Task: estimate the PBE result for substitutional tantalum on the hafnium site (Ta(Hf)) (site 2 of 2) in Hf2TiNbN4 in P2/m (1 in every 8 substituted).
Answer: a-axis lattice constant 5.397 Å, lattice constant b 3.147 Å, cell parameter along the c axis 5.457 Å, ⟨d_NN⟩ (dopant site, 6-fold coordination) 2.204 Å and atomic volume change ΔΩ/Ω_0 -0.569 %

Task: estimate the PBEsol result for substitutional titanium on the indium site (Ti(In)) (site 1 of 2) in AgCuIn2Te4 in I-4 (1 in every 8 substituted).
Answer: a-axis lattice constant 6.293 Å, cell parameter along the c axis 12.56 Å, ⟨d_NN⟩ (dopant site, 4-fold coordination) 2.672 Å and atomic volume change ΔΩ/Ω_0 -0.867 %

Q: What does PBE give for substitutional mercury on the copper site (Hg(Cu)) in stannite Cu2ZnGeSe4 in I-42m (1 in every 8 substituted)?
A: The a-axis lattice constant is 5.730 Å, the cell parameter along the c axis is 11.40 Å, the ⟨d_NN⟩ (dopant site, 4-fold coordination) is 2.669 Å and the atomic volume change ΔΩ/Ω_0 is 3.172 %.

Q: What does PBEsol give for substitutional aluminum on the germanium site (Al(Ge)) in GeSiO4 in Cmmm (1 in every 4 substituted)?
A: The a-axis lattice constant is 6.042 Å, the lattice constant b is 6.146 Å, the cell parameter along the c axis is 2.775 Å, the ⟨d_NN⟩ (dopant site, 6-fold coordination) is 1.880 Å and the atomic volume change ΔΩ/Ω_0 is -0.401 %.

Q: What does PBEsol give for substitutional vanadium on the titanium site in LiSrTiH6 in F-43m (1 in every 4 substituted)?
A: The a-axis lattice constant is 7.542 Å, the ⟨d_NN⟩ (dopant site, 6-fold coordination) is 1.803 Å and the atomic volume change ΔΩ/Ω_0 is -1.011 %.

Task: estimate the PBE result for Pd5In3 in Pbam.
Answer: a-axis lattice constant 5.749 Å, lattice constant b 11.32 Å and cell parameter along the c axis 4.244 Å
When it is measured, a = 5.6, b = 11.02, c = 4.239 Å (diffraction, on the paper's own axes).

Q: What does PBE give for hcp Ru?
A: The a-axis lattice constant is 2.719 Å, the cell parameter along the c axis is 4.294 Å, the volumetric mass density is 12.21 g/cm^3, the avg. NN distance r_NN is 2.660 Å and the closest atom–atom distance is 2.660 Å.
As measured, Ru (P63/mmc) has a = 2.706, c = 4.281 Å (single crystal, 293 K, X-ray diffraction) and a density of 12.41 g/cm³ (hcp, 298 K).

Task: estimate the PBE result for InGaAsSb in R3m.
Answer: a-axis lattice constant 4.381 Å, cell parameter along the c axis 21.66 Å, volumetric mass density 5.277 g/cm^3, avg. NN distance r_NN 2.652 Å and closest atom–atom distance 2.627 Å

Task: estimate the r2SCAN result for substitutional indium on the silicon site (In(Si)) in Na2CdSiO4 in C2221 (1 in every 4 substituted).
Answer: a-axis lattice constant 7.839 Å, lattice constant b 8.134 Å, cell parameter along the c axis 7.300 Å, ⟨d_NN⟩ (dopant site, 4-fold coordination) 2.036 Å and atomic volume change ΔΩ/Ω_0 2.914 %

Q: What does PBEsol give for substitutional indium on the magnesium site (In(Mg)) (next to 3 S and 1 Se) in Mg3S2Se in P3m1 (1 in every 12 substituted)?
A: The a-axis lattice constant is 4.091 Å, the cell parameter along the c axis is 10.04 Å, the ⟨d_NN⟩ (dopant site, 4-fold coordination) is 2.674 Å and the atomic volume change ΔΩ/Ω_0 is 2.364 %.

Task: estimate the PBE result for LiYS2 in R-3m.
Answer: a-axis lattice constant 3.908 Å and cell parameter along the c axis 18.52 Å
As measured, it has a = 3.898, c = 18.56 Å.

Task: estimate the PBE result for Mg2AgCuSb2 in R3m.
Answer: a-axis lattice constant 4.533 Å and cell parameter along the c axis 22.26 Å